Crystal	Space group	Case	Method	Remark	Result	experiment
orthorhombic KInS(001) surface	Cmcm, No. 63	9.0 Å film	HISS	doubtful: it includes the strain energy of another functional's geometry	surface energy σ 0.21 J/m^2	-
rhombohedral InNbO₃	R3̄, No. 148	2D slab, 4 layers	HSE12	-	calculated minimum vertical band gap 1.903 eV	-
Cd4STe3	Pmn21	-	PBEsol+D3(BJ)	-	calculated maximum gap around the Fermi energy 0.607 eV; calculated E_gap (HOMO-LUMO) 0.607 eV	-
Pt₅In	-	film, in (010) orientation,, about 8 Å thick ({110} on the underlying cubic axes)	MS-PBEl	-	DOS within ~0.2 eV of E_F 1.214 states/eV per atom	-
monoclinic CrP₂(100) surface	C2/m, No. 12	14.1 Å film	LDA	-	DOS within ~0.2 eV of E_F 0.429 states/eV per atom	-
tetragonal Ge₃Si₇	I4̄m2, No. 119	neutral V_Si (site 1 of 4), 50-atom cell, Si-rich	PET-OMat-S (machine-learned potential)	-	formation enthalpy 3.62 eV	-
trigonal LaScNi₂Ga₂	P3̄m1, No. 164	neutral Ga_Sc, 24-atom cell, from the pure elements	MACE-MPA-0 (machine-learned potential)	-	formation enthalpy 1.03 eV	-
rhombohedral Pb₃CdS₂Se₂(112̄0) surface	R3̄m, No. 166	6.2 Å film	SCAN+rVV10	-	calculated minimum vertical band gap 0.689 eV	-
trigonal Zr₃TiAs₄(112̄0) surface	P3m1, No. 156	3.7 Å film	HSE06	-	DOS within ~0.2 eV of E_F 0.345 states/eV per atom	-
AuAg4In	C2/m	(100) surface, 17.3 Å film	r2SCAN+SOC	doubtful: it includes the strain energy of another functional's geometry	surface energy σ 0.95 J/m^2	-
hexagonal Pd₆Sb₂P	P6̄2m, No. 189	-	GGA-PBEsol	-	bulk elastic modulus 146 GPa	-
trigonal AuInBi(112̄0) surface	P3m1, No. 156	9.4 Å film	MACE-MPA-0 (machine-learned potential)	-	surface energy σ 0.41 J/m^2	-
vacancy-ordered double perovskite K₂TiCl₆(111) surface	-	16.9 Å film	SevenNet-l3i5 (machine-learned potential)	-	surface energy σ 0.04 J/m^2	-
cubic CuZnAs	F4̄3m, No. 216	Cd_Zn, 1 in 8	HSE06	-	substitutional energy 0.29 eV	-
tetragonal Sc₂NbZn(110) surface	P4/mmm, No. 123	6.5 Å film	r2SCAN+SOC	-	vacuum work function 3.54 eV	-
2H-YCuO₂	-	Pb_Y, 1 in 8	LDA	doubtful	net magnetic moment of the simulation cell (spin only) 0.114 Bohr magnetons; max. atomic spin moment m_s 0.022 Bohr magnetons	-
epsilon-Ti₂N	-	-	rev-vdW-DF2	-	DOS within ~0.4 eV of E_F 0.518 states/eV per atom	-
rhombohedral Li₂TiTeO₆	R3, No. 146	Ta_Ti, 1 in 4	HSE06	-	calculated maximum gap around the Fermi energy 3.812 eV; calculated E_gap (HOMO-LUMO) 0.000 eV	undoped Li2TiTeO6 (Pnn2): band gap = 3.67 eV
cubic Fe₃CoSn₄	Im3̄m, No. 229	-	SevenNet-0 (machine-learned potential)	not the ground state	isotropic shear modulus μ (Hill approximation) 21.94 GPa; VRH Young's modulus 62.83 GPa; highest Gamma-point phonon wavenumber of the calculated cell 200.6 1/cm; Poisson's ratio from the Hill-averaged bulk and shear moduli 0.432; aggregate compressional wave velocity V_P 4.386 km s⁻¹; polycrystalline shear wave velocity 1.521 km s⁻¹	-
monoclinic Cu₂I₃	Cc, No. 9	Ag_Cu (site 2 of 2), 1 in 12	GGA-PBEsol	-	DOS within ~0.4 eV of E_F 0.778 states/eV per atom	-
hexagonal Ti₄SnBiN₂(112̄0) surface	P6̄m2, No. 187	4.8 Å film	HSE12	-	calculated energy gap 0.00 eV	-
BaInP	P4/nmm	-	HSE06	-	DOS within ~0.4 eV of E_F 0.185 states/eV per atom	-
tetragonal MgPt₂Al	P4/mmm, No. 123	neutral Pt_Al, 32-atom cell	MGGAC	-	DOS within ~0.4 eV of E_F 0.243 states/eV per atom	-
tetragonal ScZr₂InN	P4/mmm, No. 123	neutral V_Zr, 30-atom cell	vdW-DF-cx	-	DOS within ~0.4 eV of E_F 0.569 states/eV per atom	-
Hf2Ta2C3N	Pmmm	neutral Hf vacancy (next to 4 C and 2 N), 32-atom cell	r2SCAN+SOC	-	DOS within ~0.4 eV of E_F 0.184 states/eV per atom	-
tetragonal Ir₈Pt(100) surface	I4/mmm, No. 139	16.3 Å film	HSE06	-	vacuum work function 4.81 eV	-
RbFeGaF6	P312	neutral O interstitial, 27-atom cell, from the pure elements	BLYP	doubtful: it includes the strain energy of another functional's geometry	formation enthalpy -1.21 eV	-
tetragonal Cu₂InAlS₄	I4̄2m, No. 121	Zn_Cu, 1 in 8	HSE06	-	calculated maximum gap around the Fermi energy 1.527 eV; calculated E_gap (HOMO-LUMO) 0.000 eV	-
RaGaAs	P3m1	(11-20) surface, 8.7 Å film	SG4	doubtful: it includes the strain energy of another functional's geometry	surface energy σ 0.49 J/m^2	-
tetragonal AgZnPO₄(100) surface	I4̄, No. 82	7.7 Å film	GGA-PBEsol	-	ionization potential 6.89 eV	-
Y8CoCu3S4	Cm	-	HSE06	-	calculated energy gap 0.00 eV	-
monoclinic Cr₂MnZnF₈(100) surface	C2/m, No. 12	6.8 Å film	PBEsol+DMFT	not the ground state	largest long-lived d-shell local moment in the paramagnetic state 4.927 Bohr magnetons; max. d-shell μ_inst 4.935 Bohr magnetons	-